rock-salt LaS [Fm-3m] | PBEsol | electronic DOS in a window of about ±0.2 eV centered on the Fermi energy 0.549 states/eV per atom | average Fermi velocity 7.191 10⁵ m/s | Hill-averaged shear modulus GH 43.87 GPa | polycrystalline Young's modulus (Hill) 113.2 GPa | stiffness matrix element C11 220.5 GPa | stiffness matrix element C12 25.10 GPa
trigonal TiW₂ intermetallic [P3̄m1, No. 164] | r2SCAN | electronic DOS in a window of about ±0.2 eV centered on the Fermi energy 0.978 states/eV per atom | average Fermi velocity 3.794 10⁵ m/s | ħω_p (directional average) 5.803 eV | intraband plasma energy for polarisation parallel to the basal plane 5.864 eV | ωp ∥ c 5.677 eV | mean ρ0 × λ over crystal directions 7.246 10⁻¹⁶ Ω m²
fcc Ca [Fm-3m], at 1 GPa | r2SCAN | electronic DOS in a window of about ±0.2 eV centered on the Fermi energy 1.149 states/eV per atom | average Fermi velocity 4.232 10⁵ m/s | ħω_p (directional average) 4.519 eV | mean ρ0 × λ over crystal directions 12.60 10⁻¹⁶ Ω m²
cubic Au₃Pb intermetallic [Pm3̄m, No. 221] | vdW-DF | electronic DOS in a window of about ±0.2 eV centered on the Fermi energy 0.324 states/eV per atom | average Fermi velocity 8.617 10⁵ m/s | Hill-averaged shear modulus GH 8.85 GPa | polycrystalline Young's modulus (Hill) 25.55 GPa | stiffness matrix element C11 84.08 GPa | stiffness matrix element C12 72.19 GPa
Ti₂AlC MAX phase, -1% biaxial strain parallel to (0001) | PBE | electronic DOS in a window of about ±0.2 eV centered on the Fermi energy 0.347 states/eV per atom
Zr2Ag [I4/mmm], +0.75% biaxial strain in the (001) plane | PBEsol | electronic DOS in a window of about ±0.2 eV centered on the Fermi energy 0.597 states/eV per atom | average Fermi velocity 4.182 10⁵ m/s | ħω_p (directional average) 4.045 eV | intraband plasma energy for polarisation parallel to the basal plane 3.873 eV | ωp ∥ c 4.370 eV | mean ρ0 × λ over crystal directions 15.12 10⁻¹⁶ Ω m²
Ti₂CGe MAX phase [P6₃/mmc, No. 194], +3% equibiaxial strain in (0001), other strain components zero | PBEsol | electronic DOS in a window of about ±0.2 eV centered on the Fermi energy 0.417 states/eV per atom | energy relative to the unstrained structure 26.98 meV atom⁻¹ | half-trace of the in-plane stress tensor (compression negative) 10.42 GPa
hexagonal CaPt₅ intermetallic [P6/mmm, No. 191] | PW91 | electronic DOS in a window of about ±0.2 eV centered on the Fermi energy 0.609 states/eV per atom
Ti [Fm-3m], at 12 GPa | PBEsol | electronic DOS in a window of about ±0.2 eV centered on the Fermi energy 1.472 states/eV per atom | average Fermi velocity 3.999 10⁵ m/s | ħω_p (directional average) 6.675 eV | mean ρ0 × λ over crystal directions 4.789 10⁻¹⁶ Ω m² [expt.: Ti (P63/mmc) at ambient pressure: plasma energy = 2.52 eV (Drude fit by eye to infrared optical constants)]
SrPd [Cmcm] | LDA | electronic DOS in a window of about ±0.2 eV centered on the Fermi energy 0.249 states/eV per atom | average Fermi velocity 3.397 10⁵ m/s
trigonal InSbNAs [P3m1, No. 156], in the InGaNAs lattice | LDA | electronic DOS in a window of about ±0.2 eV centered on the Fermi energy 0.351 states/eV per atom
tetragonal CoPtNiAl₃ intermetallic [P4mm, No. 99], in the IrPtNiAl₃ lattice | PBE | electronic DOS in a window of about ±0.2 eV centered on the Fermi energy 0.494 states/eV per atom | spin polarisation in the vicinity of the Fermi level 10.22 % | maximum site-projected spin moment 0.406 μ_B